MACE-MPA-0 (machine-learned potential) predicts that Mn2Ag3Ni3 (P-4m2) has a Voigt–Reuss–Hill shear modulus of 43.87 GPa, a Hill Young's modulus EH of 117.6 GPa, an elastic constant C11 of 146.0 GPa, an elastic constant C12 of 116.9 GPa, an elastic constant C13 of 103.0 GPa and an elastic constant C33 of 168.8 GPa.
MACE-MPA-0 (machine-learned potential) predicts that magnesia (MgO) (F-43m) has a Voigt–Reuss–Hill shear modulus of 51.21 GPa, a Hill Young's modulus EH of 133.6 GPa, an elastic constant C11 of 146.9 GPa, an elastic constant C12 of 96.89 GPa and an elastic constant C44 of 82.42 GPa. Experimentally, MgO (Fm-3m) has a Young's modulus of 303.4 GPa (ceramic). Experimentally, MgO (periclase, Fm-3m) has a shear modulus of 130.3 GPa (298 K).
rigid-ion Morse (force field) predicts that ilmenite-type magnesium metagermanate has a Voigt–Reuss–Hill shear modulus of 91.32 GPa, a Hill Young's modulus EH of 235.8 GPa, an elastic constant C11 of 379.1 GPa, an elastic constant C12 of 145.8 GPa, an elastic constant C13 of 89.89 GPa and an elastic constant C33 of 304.2 GPa.
MACE-MPA-0 (machine-learned potential) gives HfSiN2O (Cm) a Voigt–Reuss–Hill shear modulus of 58.72 GPa, a Hill Young's modulus EH of 146.3 GPa, an isotropic Poisson ratio (VRH) of 0.246, a longitudinal sound speed in the polycrystalline material of 5.473 km/s, an isotropic aggregate VS of 3.178 km/s and a θD^el of 432.4 K.
GFN1-xTB (tight binding) gives diamond-cubic Ge (Fd-3m) a Voigt–Reuss–Hill shear modulus of 32.60 GPa, a Hill Young's modulus EH of 84.54 GPa, an elastic constant C11 of 103.6 GPa, an elastic constant C12 of 52.20 GPa, an elastic constant C44 of 38.20 GPa and an isotropic Poisson ratio (VRH) of 0.297. Experimentally, it has a shear modulus of 54.6 GPa, a Young's modulus of 132 GPa, a C11 of 129 GPa (cubic, single crystal, 298 K), a C12 of 48.26 GPa (diamond, single crystal, 298 K, adiabatic), a C44 of 66.8 GPa (single crystal, 298 K) and a Poisson's ratio of 0.27 (diamond, 300 K).
PET-OMat-S (machine-learned potential) predicts that Al3PAs2 (Imm2) has a Voigt–Reuss–Hill shear modulus of 41.32 GPa, a Hill Young's modulus EH of 104.0 GPa, an isotropic Poisson ratio (VRH) of 0.258, a theoretical Vickers hardness (Hv, empirical model) of 6.239 GPa, a longitudinal sound speed in the polycrystalline material of 6.290 km/s and an isotropic aggregate VS of 3.590 km/s.
SevenNet-l3i5 (machine-learned potential) gives B3P2As (Cmc21) a Voigt–Reuss–Hill shear modulus of 83.50 GPa, a Hill Young's modulus EH of 210.8 GPa, an isotropic Poisson ratio (VRH) of 0.262, a theoretical Vickers hardness (Hv, empirical model) of 12.61 GPa, a longitudinal sound speed in the polycrystalline material of 8.281 km/s and an isotropic aggregate VS of 4.702 km/s.
rev-vdW-DF2 gives ZnO (F-43m) a Voigt–Reuss–Hill shear modulus of 39.48 GPa, a Hill Young's modulus EH of 108.0 GPa, an elastic constant C11 of 162.0 GPa, an elastic constant C12 of 123.9 GPa and an elastic constant C44 of 63.96 GPa. In experiments on ZnO (P63mc), the Young's modulus is 129 GPa (approximate, value used for microwire). In experiments on ZnO (hexagonal, P63mc), the shear modulus is 45 GPa (293 K, polycrystal average from single-crystal data).
PET-OMAD-S (machine-learned potential) gives MgPt2 (Fd-3m) a Voigt–Reuss–Hill shear modulus of 75.25 GPa, a Hill Young's modulus EH of 197.0 GPa, an elastic constant C11 of 238.0 GPa, an elastic constant C12 of 138.8 GPa, an elastic constant C44 of 99.46 GPa and an isotropic Poisson ratio (VRH) of 0.309.
PET-OMAD-S (machine-learned potential) predicts that rock-salt GaAs (Fm-3m) has a Voigt–Reuss–Hill shear modulus of 24.22 GPa, a Hill Young's modulus EH of 65.70 GPa and an E − EZB of 263.6 meV per atom. Experimentally, GaAs (F-43m) has a shear modulus of 46.6 GPa. Experimentally, GaAs (zincblende, F-43m) has a Young's modulus of 120.4 GPa (isotropic polycrystal average).
PBEsol predicts that wurtzite aluminum nitride has a Voigt–Reuss–Hill shear modulus of 119.0 GPa, a Hill Young's modulus EH of 298.2 GPa, an E − EZB of -22.26 meV per atom, an isotropic Poisson ratio (VRH) of 0.252 and a theoretical Vickers hardness (Hv, empirical model) of 17.98 GPa. Measurements on it find a shear modulus of 128 GPa (isotropic average), a Young's modulus of 310 GPa (hexagonal), a Poisson's ratio of 0.25 (ceramic, hot-pressed) and a Knoop hardness of 1200 kgf/mm² (wurtzite, 300 K).
PET-OMat-S (machine-learned potential) predicts that HfCoNiSi2 (I-4m2) has a Voigt–Reuss–Hill shear modulus of 81.41 GPa, a Hill Young's modulus EH of 212.0 GPa, an elastic constant C11 of 252.9 GPa, an elastic constant C12 of 124.1 GPa, an elastic constant C13 of 145.8 GPa and an elastic constant C33 of 276.1 GPa.